DFT results

Compound	Space group	System	Functional	Remark	Result	measured
thallous nitrite	P3121	ε_biax = +1.2% in the (0001) plane	HSE	-	strain normal to the (0001) plane -1.020 %	-
Al3Cd2CrO8	R-3m	-	GGA-PBEsol	-	volume 11 Å³ per atom	-
BeMg7S6Se2	P3m1	-	PET-MAD-S 1.6 (machine-learned potential)	-	lowest optical phonon at the zone centre (negative if imaginary) 29.63 cm⁻¹	-
Fe2GeHf	Fm-3m	-	r²SCAN	doubtful	energy of formation -0.2 eV per atom	-
Ag2CdSiTe4	Aem2	-	PET-OMat-S (machine-learned potential)	-	bulk modulus 35 GPa	-
tetragonal AISe	-	uniaxial [001] strain of +2.4%	HSE	-	volume 28 Å³ per atom	unstrained AgInSe2 (I-42d): volume = 27.27 Å³/atom (diffraction)
Co2NbSi4Ti	P-4m2	-	SevenNet-0 (machine-learned potential)	-	elastic constant C44 38.60 GPa; Poisson's ratio (Hill average) 0.401	-
CdPd2	C2/m	lattice fixed to that of Pd2In	r²SCAN	-	elastic Debye temperature 254.5 K	-
Hf3V5Zn2	Amm2	-	PET-OMat-S (machine-learned potential)	-	shear modulus (Hill average) 33.32 GPa; Young's modulus (Hill average) 91.02 GPa; Poisson's ratio (Hill average) 0.366; longitudinal speed of sound in a polycrystal 4.112 km/s; transverse speed of sound in a polycrystal 1.892 km/s; elastic Debye temperature 249.7 K	-
CHf3Si	Cmcm	ε_biax = -0.8% in the (001) plane	BLYP	-	density of states within about 0.2 eV of the Fermi level 0.539 states/eV per atom	-
1T-tantalum(IV) selenide	-	-	r2SCAN+rVV10	-	elastic constant C13 12.69 GPa; elastic constant C33 44.97 GPa; elastic constant C44 14.08 GPa; Poisson's ratio (Hill average) 0.218	-
La4Ni3O10Pt	P-1	ε_biax = -3% in the (001) plane	GGA-PBEsol	-	calculated band gap 0.0 eV	-
AgCuSe3	C2	-	MACE-MPA-0 (machine-learned potential)	without LO-TO splitting	top optical phonon 217 cm⁻¹	-
ordered ZnS0.25Se0.75	Amm2	-	r²SCAN	-	lattice constant a 3.960 Å; lattice constant b 7.917 Å; lattice constant c 11.19 Å; density 5.020 g/cm³; mean distance to the nearest neighbour 2.395 Å	-
MnFe8Pd2Ni	Pmm2	-	PET-OMat-S (machine-learned potential)	-	lowest optical phonon at the zone centre (negative if imaginary) 83.07 cm⁻¹	-
Li8SnSiO8	Amm2	-	r²SCAN	-	mean electron mass 0.69 electron masses	-
Hf2Se10SnV2	P-3m1	-	PBEsol+SOC	-	net moment 0.1 μB per atom	-
Br3KYb	Pm-3m	-	HSE	-	volume 36 Å³ per atom	-
Ru4Ni5Pt	Amm2	-	HSE	-	density of states within about 0.2 eV of the Fermi level 0.799 states/eV per atom	-
CaPt3Zr2	P4/mmm	-	r²SCAN	-	energy of formation -1.1 eV per atom	-
Pt2Se10Sn2Ta	P-3m1	uniaxial [1-100] strain of +1.6%	rVV10	-	volume 24 Å³ per atom	-
Ti3Si4C7	R3m	at 4.5 GPa	HSE	-	calculated smallest direct gap 1.962 eV; median energy of the optical transitions 5.040 eV	-
Ga4NP3	P3m1	+2% uniaxial strain along [1-100]	GFN1-xTB (tight binding)	-	volume 21 Å³ per atom	-
Br2LiO4Sb3	Amm2	-	SevenNet-l3i5+D3(BJ) (machine-learned potential)	-	shear modulus (Hill average) 25.82 GPa; Young's modulus (Hill average) 66.91 GPa; Poisson's ratio (Hill average) 0.296; longitudinal speed of sound in a polycrystal 3.928 km/s; transverse speed of sound in a polycrystal 2.115 km/s; elastic Debye temperature 272.6 K	-